Computed values

* (111) Li3Pb surface in Fm-3m, no. 225: r²SCAN surface energy σ 0.59 J m⁻²
* Dy2NiSi2 in C2/m: r²SCAN modulus of elasticity in shear 68 GPa, Young's modulus of elasticity 168 GPa
* (211) perovskite SrMoO3 surface in Pm-3m, no. 221: r²SCAN surface energy σ 1.54 J m⁻²
* Cd5OS4 in I-4, no. 82: r2SCAN+rVV10 dh 0.0 pC/N, maximum shear-mode piezoelectric charge coefficient 18.9 pC/N, largest squared coupling factor of the thickness-shear mode 9.09 %
* Zn3BeSe4 in I-42m, no. 121: HSE calculated energy gap 3.04 eV
* Ca3ZnAl4O10 in Pca21: r2SCAN, Reuss's bound at 300 K bulk modulus in the Reuss approximation at T = 300 K from the r2SCAN meta-GGA 100.9 GPa
* Li2SrSiO4 in I-42m, no. 121: r²SCAN maximum directional lattice thermal conductivity at 300 K from the Boltzmann transport equation with r2SCAN 5.61 W m⁻¹ K⁻¹
* Lu2TiO5 in Cmcm, no. 63: HSE calculated smallest direct band-gap energy Eg,dir 4.87 eV, bandgap calculated with spin–orbit coupling (SOC) 4.78 eV
* beta-MgMoO4 in C2/m: r²SCAN ρ 3.81 g cm⁻³, decomposition energy (negative if stable) -46 meV atom⁻¹, E_coh 5.61 eV per atom
* Si: Boltzmann equation in r2SCAN relative coherence contribution to the lattice thermal conductivity at 300 K (BTE, r2SCAN) 1.00 %, max/min LTC anisotropy at 300 K (DFT-r2SCAN + BTE) 1.00, 300 K lattice thermal conductivity (LTC) in the lowest-κ direction from r2SCAN Boltzmann transport calculations 159.71 W m⁻¹ K⁻¹, mean relative spectral width of the phonon modes at 300 K from Boltzmann transport theory at the r²SCAN level 0.30 %, lattice thermal conductivity (κxx + κyy + κzz)/3 at 300 K in r2SCAN 159.7 W m⁻¹ K⁻¹; vs experimental value: thermal conductivity 1.5 W/(cm K), or 150 W/(m K) (diamond)
* RuSb in Pnma, no. 62: r2SCAN+rVV10, with independent particles imaginary part of the film's refractive index at 365 nm 1.89, film refractive index at 365 nm 3.18
* (010) BeGeAsP surface in Cc, no. 9: r²SCAN ionization potential (IP) 5.40 eV
* ordered Hg0.25Cd0.75Te in P-43m, no. 215: r2SCAN+rVV10 maximum directional lattice thermal conductivity at 300 K from the Boltzmann transport equation with r2SCAN 1.25 W m⁻¹ K⁻¹
* Cu3AsS4 in P-43m, no. 215: r²SCAN bulk elastic modulus 81 GPa
* MgCr2Nb2S8 in Imm2: r²SCAN ΔHf -1.19 eV per atom
* (041) CaAuIn2 surface in Cmcm, no. 63: r2SCAN+rVV10 electron work function 3.74 eV
* (20-1) La6Rh3Pd surface in P21/m, no. 11: r²SCAN surface energy σ 0.66 J m⁻²
* Mn2CuAl3 in Cmmm, no spin: r²SCAN volume 12.3 Å³ per atom
* Th2S3-type Ti2O3 in Pnma, no. 62: HSE volume 8.9 Å³ per atom; vs experimental value: Ti2O3 (R-3c): volume 10.53 Å³/atom (diffraction)
* ilmenite NaBiO3 in R-3: HSE total magnetic moment per atom 0.00 μB/atom
* LaYMg4 in F-43m, no. 216: r²SCAN r2SCAN resistivity of a square wire of width 8 nm at 300 K, including any spin-orbit correction 87.8 uOhm cm, Drude relaxation time at 300 K (r2SCAN, with any spin-orbit correction) 6.4 fs, electrical resistivity due to phonon scattering at 77 K in the Ziman approximation, using r2SCAN with any correction for spin-orbit interaction 13.40 uOhm cm, plasma frequency ωp (r²SCAN, with any spin-orbit correction) 3.37 eV, temperature coefficient of the phonon-limited resistivity at 300 K 0.349 % per K, maximum-to-minimum directional resistivity ratio from r2SCAN with any spin-orbit coupling correction 1.00
* Sc2AsTe in R-3m: r²SCAN transparency bandwidth above the lowest plasmon energy 0.00 eV, width of the hyperbolic energy window 0.36 eV, C* 1, CIE L* 63, a* (+ red, − green) 0.00, b* (yellowness/blueness) -1
* FeAl4Si in I4/mcm, no. 140: r²SCAN modulus of elasticity in shear 68 GPa, Young's modulus of elasticity 170 GPa
* Pb2ZrTiO6 in P4mm, no. 99: HSE calculated smallest direct band-gap energy Eg,dir 3.94 eV